Simulation summary

Crystal & Space group & Case & Functional & Remark & Theoretical energy gap [eV] & experiment \\
\hline
PbS3Se2Zn4 & Imm2, orthorhombic & - & vdW-DF2 & - & 1.08 & - \\
Sn2ZnSb2 (tin zinc antimonide) & P3m1, trigonal & - & hybrid DFT (HSE06) & - & 0.00 & - \\
C10H6Cl2AuI4N2 & P-1 & - & vdW-DF2 & doubtful: the cells may be in different spin or electronic states, so their differences needn't come from the stated change & 0.00 & - \\
C12H14Cl2N2O8 & P-1, triclinic & - & HISS & - & 5.32 & - \\
Al4B3P7 & Imm2, orthorhombic & in the Al4B3As7 lattice & PBE0-1/3 & - & 2.93 & - \\
Y5Ti3N8 (yttrium titanium nitride) & R-3m, rhombohedral & +1.6% [1-100] uniaxial strain, lateral dimensions fixed & HISS & - & 0.00 & - \\
Li2MgNi3H9 (lithium magnesium nickel hydride) & P-3m1, trigonal & +3% equibiaxial strain in (0001), other strain components zero & hybrid DFT (HSE06) & - & 0.00 & - \\
C10H6B2F4N4 & C2/m, monoclinic & pressure: 6 GPa & HSE06+D3(BJ) & - & 4.65 & - \\
Ga3Al3P4Sb2 & P3m1 & on the lattice of Ga3Al3P4As2 & HLE17 & - & 0.55 & - \\
HgMg2Te3 (mercury magnesium telluride) & Imm2, orthorhombic & - & hybrid DFT (HSE06) & - & 2.06 & - \\
AgC2N3 & Pnma, orthorhombic & (001) in-plane biaxial strain of +3% & optB86b-vdW & - & 3.63 & - \\
intermetallic TiRh7 & Fm-3m, cubic & - & MS-B86bl & - & 0.00 & - \\
intermetallic Ti6PtIn & Pm-3, cubic & pressure: 1.5 GPa & hybrid DFT (HSE06) & - & 0.00 & - \\
Ga2Te5 (gallium telluride) & Cmc21, orthorhombic & uniaxially strained by -0.8% along [100] & GW (G0W0 from r2SCAN) & - & 1.43 & Ga2Te5 (I4/m): smallest direct gap = 1.36 eV (film, optical absorption corrected for scattering) \\
C2Ge5Si6Sn & R3m, rhombohedral & pressure: 1.5 GPa & DFT (r2SCAN) & - & 0.00 & - \\
BHf4P3 & Pm-3m, cubic & pressure: 4.5 GPa & SCAN & - & 0.00 & - \\
PtAg3 & Pm-3m & - & r2SCAN-L & - & 0.00 & - \\
C4MoSiW2 & P3m1, trigonal & (0001) in-plane biaxial strain of -3% & HISS & - & 0.00 & - \\
fergusonite NbO4Y & - & - & DD-RSH-CAM & - & 6.41 & band gap = 4.1 eV (powder, absorption edge and luminescence excitation) \\
intermetallic Sc4Co2Cu & R-3m, rhombohedral & - & GAM & doubtful: it relaxed to a cell whose proportions differ from the given one's by over 8% & 0.00 & - \\
HfS4Se2Sn3Te2 & Cm, monoclinic & (001) in-plane biaxial strain of -2.4% & HSE06+D3(BJ) & - & 0.00 & - \\
Hg2S2Te3Zn3 & R3m, rhombohedral & uniaxially strained by +1.5% along [1-100] & DFT-PBEsol & - & 0.00 & - \\
MnGe & P6/mmm & spins alternating (0001) planes & DFT (r2SCAN) & - & 0.00 & MnGe (P213): band gap = 0 eV (a metal, no gap) \\
Cl2CrH4O2 & C2/m, monoclinic & parallel spin configuration & DFT (LDA) & - & 0.00 & - \\